[SevenNet-l3i5+D3(BJ) (machine-learned potential)] ZnHg5S6 (space group Pm): bulk modulus = 58 GPa
[TPSS] elemental sulfur (space group Pm-3m, No. 221), [111] axis strained uniaxially by +0.5% (remark: doubtful: the k-mesh, or the interpolation on it, may be too coarse): V/N = 17.4 Å³ per atom; vs experiment: unstrained S (Fddd): volume = 25.76 Å³/atom (298 K, diffraction)
[GGA-PBE] AlInMgO4 (space group R3m, No. 160): electron effective mass = 0.30 m0
[RPBE] fluorite-type Si2Ni: DOS within ~0.2 eV of EF = 0.309 states/eV per atom, average Fermi velocity = 6.986 10⁵ m/s
[GGA-PBEsol] strontium hafnium oxide (space group P4mm, No. 99): heat of formation = -3.37 eV atom⁻¹; vs experiment: SrHfO3 (monoclinic): formation enthalpy = -1827 kJ/mol, or -3.787 eV/atom
[GGA-PBEsol] MoSeTe, ultrathin sheet, -1.5% equibiaxial in-plane strain: average nearest-neighbor distance = 2.585 Å, geometric thickness (center to center of the outermost atoms) = 3.947 Å, minimum distance from Mo to its nearest neighbors = 2.489 Å, maximum first-shell Mo–neighbour separation r_max = 2.780 Å
[GGA-PBEsol] MnHgSi (space group F-43m, No. 216), lattice parameters set to AuMnSi values: calculated band gap = 0.00 eV
[PBE+U] Eu6Mg5C (space group R-3c, No. 167): max. atomic spin moment ms = 6.780 Bohr magnetons